With PET-OMat-S (machine-learned potential), we obtain for monoclinic intermetallic RuPt2Al4 (C2/m) a volume of 15 Å3/atom.

With DFT-PBEsol, we obtain for cubic Hf3ZrCo4Ni4In4 (P-43m) a volume of 15 Å3/atom.

Calculations on orthorhombic Mg4MoW3N8 (magnesium molybdenum tungsten nitride) (Imm2) with DFT-PBEsol yield a volume of 10 Å3/atom.

With DFT-PBEsol, we obtain for USi3 (Pm-3m) a volume of 16 Å3/atom. When it is measured, the volume is 16.44 Å³/atom (diffraction).

Calculations on tetragonal BaFe2Se4 (barium iron selenide) (I4/m) with SevenNet-l3i5 (machine-learned potential) (remark: not the ground state) yield a volume of 24 Å3/atom.

With vdW-DF2, we obtain for Zr6NbBi (Amm2) a volume of 24 Å3/atom.

With SevenNet-0 (machine-learned potential), we obtain for monoclinic Mg2Y2Pd8SnPb3 (Cm) a volume of 19 Å3/atom.

With PET-MAD-S 1.6 (machine-learned potential), we obtain for Ba3In2As4 (C2/m) a volume of 32 Å3/atom.

Calculations on monoclinic TiZrNiSi3 (titanium zirconium nickel silicide) (Pm) with MACE-MPA-0 (machine-learned potential) yield a volume of 15 Å3/atom.

With DFT (LDA), we obtain for cubic Sc6Ga2O (scandium gallium oxide) (Fm-3m) a volume of 17 Å3/atom.

Calculations on triclinic HfTaW2C4 (hafnium tantalum tungsten carbide) (P-1) with DFT-PBEsol yield a volume of 11 Å3/atom.

With DFT-PBEsol, we obtain for tetragonal intermetallic EuGa2Al2 (I4/mmm) a volume of 19 Å3/atom.

Calculations on hexagonal ZrRh3Ge2 (zirconium rhodium germanide) (P6_3/mmc) with DFT-PBEsol yield a volume of 15 Å3/atom.

Calculations on orthorhombic GeTiO4 (Pmmm) with rigid-ion Morse (force field) yield a volume of 10 Å3/atom.

With Stillinger-Weber (force field), we obtain for monoclinic Zn7S3TeSe3 (Cm) a volume of 22 Å3/atom.

Calculations on monoclinic intermetallic Sc3Co2RhPt6 (C2/m) with HISS (remark: doubtful) yield a volume of 15 Å3/atom.

Calculations on tetragonal Hf4GeSi (I422) with PET-OMat-S (machine-learned potential) yield a volume of 19 Å3/atom.

Calculations on tetragonal intermetallic Ti2Cu3 (I4/mmm) with EAM (force field) yield a volume of 14 Å3/atom. In experiments on it, the volume is 13.77 Å³/atom (diffraction).

Calculations on tetragonal SrIr2Si2 (strontium iridium silicide) (P4/nmm) with DFT-r2SCAN yield a volume of 18 Å3/atom.

With DFT-PBEsol, we obtain for tetragonal rutile vanadium dioxide a volume of 10 Å3/atom. In the lab, it shows a volume of 9.77 Å³/atom (diffraction).

With DFT-PBEsol, we obtain for tetragonal intermetallic SrAl6 (P4/mmm) a volume of 22 Å3/atom.

Calculations on trigonal Ge2Te3 (P-31m) with r2SCAN+rVV10 yield a volume of 30 Å3/atom.

With DFT (LDA), we obtain for tetragonal IrPdNi4Ge4Si2 (I4mm) a volume of 13 Å3/atom.

Calculations on tetragonal Rh2NiInB (rhodium nickel indium boride) (P4/mmm) with DFT-HSE06 yield a volume of 13 Å3/atom.

With DFT-HSE06, we obtain for monoclinic Cd2P3I (C2/c) a volume of 24 Å3/atom. In experiments on Cd2P3I (Cc), the volume is 23.74 Å³/atom (diffraction).

Calculations on orthorhombic Ti2TaWCo8Ni4 (Fmm2) with EAM (force field) yield a volume of 12 Å3/atom.

With DFT-PBEsol, we obtain for monoclinic GaAlTe3 (gallium aluminum telluride) (Cc) a volume of 31 Å3/atom.

Calculations on tetragonal BaMnPF (P4/nmm) with DFT-r2SCAN yield a volume of 21 Å3/atom. Measurements on it find a volume of 20.75 Å³/atom (293 K, diffraction).

Calculations on monoclinic GeSbTe3 (P2_1/m) with rVV10 yield a volume of 32 Å3/atom.

Calculations on Ba2BiSbO6 (C2/m) with DFT-HSE06 yield a volume of 16 Å3/atom. When Ba2BiSbO6 (C2/m) is measured, the volume is 15.54 Å³/atom (diffraction).

With DFT-HSE06, we obtain for orthorhombic NaIn2I3 (sodium indium iodide) (Immm) a volume of 41 Å3/atom.

With DFT-PBEsol, we obtain for trigonal Ca6Sb5P (P31m) a volume of 30 Å3/atom.